First-principles data

With HSE06, we obtain for orthorhombic TiV$_{2}$Fe in Immm a volume of 12.9 Å³/atom. Calculations on orthorhombic YCoMn in Pmma with HSE06 yield a density of states within about 0.2 eV of the Fermi level of 0.416 states/eV per atom, a shear modulus (Hill average) of 47.75 GPa, a Young's modulus (Hill average) of 127.3 GPa, a Poisson's ratio (Hill average) of 0.333, a longitudinal speed of sound in a polycrystal of 5.402 km/s and a transverse speed of sound in a polycrystal of 2.701 km/s. Calculations on tetragonal CsRbOsCl$_{4}$Br$_{2}$ in I$\bar{4}$m2 with MS-PBEl (remark: doubtful: it includes the strain energy of another functional's geometry) yield an energy of formation of -1.04 eV/atom. Calculations on tetragonal V$_{7}$Mo in P4/mmm (keeping the Nb$_{7}$Mo lattice) with MS0 yield a density of states within about 0.2 eV of the Fermi level of 2.211 states/eV per atom. With r2SCAN, we obtain for tetragonal RbGeO in I4/mmm (pressure: 3 GPa) a change in volume of -11.43 %. With WC, we obtain for tetragonal Ti$_{2}$Ag in I4/mmm a density of states within about 0.2 eV of the Fermi level of 0.731 states/eV per atom and a mean Fermi velocity of 3.205 10⁵ m/s. With rVV10, we obtain for monoclinic Si$_{4}$H$_{8}$N$_{2}$S$_{2}$ in C2/c a hole mass (harmonic mean over directions) of 4.711 m_e. Calculations on tetragonal BaEuCu$_{2}$Se$_{2}$F$_{2}$ in P4mm ((001) plane strained biaxially by -2%) with r2SCAN yield a largest spin moment on one atom of 6.561 μB. With HSEsol, we obtain for cubic MoRu$_{2}$Zn in Fm$\bar{3}$m a Poisson's ratio (Hill average) of 0.308, a longitudinal speed of sound in a polycrystal of 6.459 km/s, a transverse speed of sound in a polycrystal of 3.399 km/s and an elastic Debye temperature of 474.6 K. Calculations on monoclinic GeO$_{2}$ in P2$_{1}$/c with optB86b-vdW yield a computed band gap of 3.47 eV. In the lab, GeO2 (rutile, P42/mnm) shows a band gap of 4.68 eV (10 K, optical absorption). Calculations on monoclinic Cu$_{2}$CdGeS$_{3}$Te in Cm with HSE06 yield a volume of 22.1 Å³/atom. With vdW-DF3-opt2, we obtain for rock-salt InAs in Fm-3m (at 1 GPa) a volume of 22.9 Å³/atom. Experiment gives InAs (F-43m) at ambient pressure a volume of 27.79 Å³/atom (diffraction).